1. OsMnTi<sub>2</sub> (space group Fm-3m), at 3 GPa: SCAN magnetization M 0.12 μB/atom
2. NiPtCoFe (space group Pmmm), -0.75% uniaxial strain along [010]: DFT-PBEsol magnetization M 1.39 μB/atom [expt.: unstrained NiPtCoFe (alloy, Fm-3m): saturation moment per atom = 1.452 μB (50 K, isothermal magnetization)]
3. VTi<sub>2</sub>HfO<sub>8</sub> (space group Pmmm): DFT-HSE06 magnetization M 0.08 μB/atom
4. HfVS<sub>2</sub>Se<sub>2</sub>, two-dimensional (2D) nanosheet: DFT-PBEsol magnetization M 0.18 μB/atom
5. κ-AlFe<sub>3</sub>C (space group Pm-3m): DFT-PBE magnetization M 0.61 μB/atom
6. RhGd<sub>4</sub>Mg (space group F-43m): PBE+U magnetization M 5.03 μB/atom
7. Pb<sub>2</sub>AlGaMn<sub>2</sub> (space group P4mm), on the lattice of Mn2GaAlSn2: DFT (LDA) (remark: doubtful: the result may owe much to the strain of another method's geometry) magnetization M 0.96 μB/atom
8. TiVO4 (space group P-421m), +1.5% biaxial strain in the (001) plane, other dimensions held: DFT-PBEsol magnetization M 0.17 μB/atom
9. cubic PbVO3 (space group Pm-3m): r²SCAN+rVV10 (remark: doubtful) magnetization M 0.20 μB/atom
10. EuCu3Al7 (space group R-3c): PBE+U magnetization M 0.66 μB/atom
11. PrNi2Sb2 (space group I4/mmm): r²SCAN+rVV10 (remark: not the ground state) magnetization M 0.50 μB/atom
12. B2 CdEr: DFT (LDA) magnetization M 1.16 μB/atom
13. Ni<sub>5</sub>PtFeMn (space group Imma): PW91 magnetization M 1.21 μB/atom
14. beta-Fe2PO5 (space group I41/amd), +1.6% uniaxial strain along [001]: DFT-PBEsol magnetization M 0.00 μB/atom
15. HfVSe4 (space group P-3m1), -1% biaxial strain in the (0001) plane: PBE+D3(BJ) magnetization M 0.17 μB/atom
16. LiNiSn4 (space group I4/mcm): DFT-PBE magnetization M 0.00 μB/atom